First-principles data

- MnP-type zirconium monotelluride (Pnma): PET-OMat-S (machine-learned potential) V/N 25 A^3/atom; vs experiment: volume = 24.20 Å³/atom (293 K, diffraction)
- B20 nickel monosilicide (P2₁3): SevenNet-0 (machine-learned potential) V/N 11 A^3/atom; vs experiment: NiSi (Pnma): volume = 12.15 Å³/atom (diffraction)
- Na₂MnCl₄ (Pbam): PBEsol V/N 22 A^3/atom; vs experiment: volume = 22.66 Å³/atom (diffraction)
- HfGe2Si3N8 (Cm): PBE V/N 10 A^3/atom
- zirconium nitride fluoride (F-43m): AM05 V/N 12 A^3/atom
- GeSb₂Se₄ (R3m): rev-vdW-DF2 V/N 26 A^3/atom
- rhombohedral lanthanum gallate: PBE+D3 V/N 12 A^3/atom; vs experiment: volume = 11.91 Å³/atom (diffraction)
- Ge₃Si₂C (P3m1): PET-OMAD-S (machine-learned potential) V/N 18 A^3/atom
- AgGaSeTe (C2): PBEsol V/N 27 A^3/atom
- Cd2ZnSeTe2 (P3m1): PBEsol V/N 30 A^3/atom
- ordered Sn₀.₅Si₀.₅O₂ (I-4): PBEsol V/N 18 A^3/atom
- CoNiCd2Sb8 (P-1): PBE V/N 25 A^3/atom
- ordered Ge₀.₅Sn₀.₅O₂ (Cmmm): SevenNet-l3i5 (machine-learned potential) V/N 11 A^3/atom
- α-aluminum: PBEsol V/N 16 A^3/atom; vs experiment: volume = 16.41 Å³/atom (diffraction)
- RuRh₂Co₂ (I4/mmm): PET-OMat-S (machine-learned potential) V/N 13 A^3/atom
- CdMg2O3 (Cm): RPBE V/N 14 A^3/atom